PET-OMat-S (machine-learned potential) predicts that orthorhombic ZrTiSi2 (Pmc21) has a volume of 16.4 Å³/atom. AM05 predicts that tetragonal In3Al2Sb5 (I-4m2) has a volume of 33.0 Å³/atom. PBEsol predicts that orthorhombic TiVGe2Si2 (F222) has a volume of 14.0 Å³/atom. PBE predicts that KH3F4 (R-3c) (+3% uniaxial strain along [1-100]) has a volume of 12.9 Å³/atom. In the lab, unstrained KH3F4 (R-3c) shows a volume of 11.86 Å³/atom (diffraction). BLYP predicts that CrMoN2 (P-3m1) has a volume of 9.6 Å³/atom. PBE predicts that rhombohedral Ga3AlSb4 (R3m) has a volume of 30.5 Å³/atom. SevenNet-l3i5 (machine-learned potential) gives rhombohedral CdPO3 (R3) a volume of 17.8 Å³/atom. PBE gives Sc2O3 (R-3c) a volume of 12.0 Å³/atom. As measured, Sc2O3 (Ia-3) has a volume of 11.89 Å³/atom (296 K, diffraction). PBEsol predicts that cubic Rb3LiO2 (Pn-3m) has a volume of 22.3 Å³/atom. vdW-DF-cx gives hexagonal CdZnS2 (P-6m2) a volume of 25.4 Å³/atom. MACE-MPA-0 (machine-learned potential) gives rhombohedral GaAlPSb (R3m) (+1% (0001) biaxial strain) a volume of 25.2 Å³/atom. PET-OMat-S (machine-learned potential) predicts that monoclinic Ge7Si5 (Cm) (-1.2% (001) biaxial strain) has a volume of 21.9 Å³/atom. PBE+D3(BJ) gives monoclinic ZrCl4 (zirconium tetrachloride) (P2/c) a volume of 27.6 Å³/atom. In experiments on it, the volume is 27.82 Å³/atom (diffraction). PBE predicts that tetragonal HfGeN2 (P4/mmm) has a volume of 11.9 Å³/atom. SevenNet-l3i5 (machine-learned potential) gives cubic NiV2 (Fm-3m) a volume of 14.2 Å³/atom. Tersoff (force field) predicts that hexagonal SiO2 (silica) (P6222) has a volume of 14.3 Å³/atom. Experiment gives SiO2 (P6222) a volume of 13.23 Å³/atom (diffraction). PET-OMat-S (machine-learned potential) gives PbPdCo2O4 (P2/m) (+0.75% uniaxial strain along [010]) a volume of 11.8 Å³/atom. SevenNet-0+D3(BJ) (machine-learned potential) predicts that monoclinic HfSn3S3Se5 (Pm) (-2.25% (001) biaxial strain) has a volume of 23.8 Å³/atom. PW91 gives cubic NaI (sodium iodide) (Fm-3m) (at p = 1.5 GPa) a volume of 32.0 Å³/atom. Measurements on NaI (Fm-3m) at ambient pressure find a volume of 33.90 Å³/atom (diffraction). PET-OMAD-S (machine-learned potential) predicts that TiWO5 (Pmn21) (+2% uniaxial strain along [010]) has a volume of 13.2 Å³/atom. PBEsol gives tetragonal Ba2ZrTiO6 (P4/mmm) (-0.5% (100) biaxial strain) a volume of 13.6 Å³/atom. PBE gives trigonal TlVCSn (P3m1) a volume of 20.8 Å³/atom. PBE+D3(BJ) gives rhombohedral NaBiS2 (sodium bismuth sulfide) (R-3m) (-1% (0001) biaxial strain) a volume of 22.9 Å³/atom. r²SCAN gives monoclinic Pb2SSe (C2/m) (+1% (001) biaxial strain) a volume of 28.4 Å³/atom. MACE-MPA-0 (machine-learned potential) gives trigonal CoPd3Ni2Si3 (P3m1) a volume of 14.8 Å³/atom. PBEsol gives tetragonal GeSc2Se2Te2 (I-4m2) (+2% (001) biaxial strain) a volume of 25.9 Å³/atom. PBEsol predicts that BaCaHf2O6 (P4/mmm) has a volume of 13.9 Å³/atom. PET-OMAD-S (machine-learned potential) gives orthorhombic In3Sn (Cmmm) (remark: doubtful: it relaxed to a cell whose proportions differ from the given one's by over 8%) a volume of 25.8 Å³/atom. MACE-MPA-0 (machine-learned potential) gives orthorhombic Ba3PbSn4O12 (Pmm2) a volume of 14.5 Å³/atom. rev-vdW-DF2 gives rhombohedral PbSi4C3Ge2 (R3m) (at p = 8 GPa) a volume of 14.2 Å³/atom. GFN1-xTB (tight binding) gives InN (F-43m) a volume of 17.4 Å³/atom. In experiments on InN (P63mc), the volume is 15.39 Å³/atom (diffraction). PBE+U predicts that hexagonal BaCa2Fe6O12 (P-6) has a volume of 11.5 Å³/atom.